Simulation summary

Crystal, Symmetry, Case, experiment, Method, Formation energy per atom [eV/atom]
Sr3MgGe2O8, C2/c, -, -, DFT (r2SCAN), -2.7
Ni2Si, I4/mmm, -, Ni2Si (Pnma): formation enthalpy -141 kJ/mol (thermochemical value of Oelsen and Samson-Himmelstjerna), DFT (r2SCAN), -0.4
Y12Zr12ON18, P1, no spin, -, DFT (r2SCAN), -1.8
Ti5Re4Zn, R-3m, -, -, DFT (r2SCAN), -0.4
Ti7Ta8RuC16, P-1, -, -, DFT (r2SCAN), -0.8
Ba2In7Ge, P-4m2, -, -, DFT (r2SCAN), -0.5
Ba3Au3Zn, "Imm2, no. 44", -, -, DFT (r2SCAN), -0.7
NaPrO2, "I41/amd, no. 141", -, -, DFT (r2SCAN), -2.8
Bi4Se3S3, "Pmc21, no. 26", -, -, r2SCAN+rVV10, -0.4
LiSbF4, "P21/c, no. 14", -, -, r2SCAN+rVV10, -2.7
HfTaSe, "P4/nmm, no. 129", -, -, r2SCAN+rVV10, -0.9
Mg7NiO8, Fm-3m, -, -, DFT (r2SCAN), -2.7
Sc2CoIr5B2, "P4/mbm, no. 127", no spin, -, DFT (r2SCAN), -0.7
CdAl4As4Se, "R3m, no. 160", -, -, hybrid DFT (HSE06), -0.6
KAgS, "Pnma, no. 62", -, -, DFT (r2SCAN), -0.8
LaScSb, "I4/mmm, no. 139", -, -, r2SCAN+rVV10, -1.0
Rb2Se5, P212121, -, -, r2SCAN+rVV10, -0.7
chalcopyrite CuAlTe2, -, -, -, DFT (r2SCAN), -0.4
SrSnO3, "R-3, no. 148", -, -, DFT (r2SCAN), -2.4
Ba2V3O9, "P21, no. 4", -, -, r2SCAN+U+rVV10, -2.8
La2Ni2Cd, "Cmmm, no. 65", -, -, DFT (r2SCAN), -0.3
Sc5N4, "C2/m, no. 12", -, -, DFT-PBEsol, -1.9
Th2Cu, "I4/mcm, no. 140", -, -, DFT-PBEsol, -0.1
Mg3InGaO6, "R3m, no. 160", -, -, DFT (r2SCAN), -2.5
Cd3ZnSe4, "I-42m, no. 121", -, -, r2SCAN+rVV10, -0.7
Y5CuTe4, I4/m, -, -, r2SCAN+rVV10, -1.3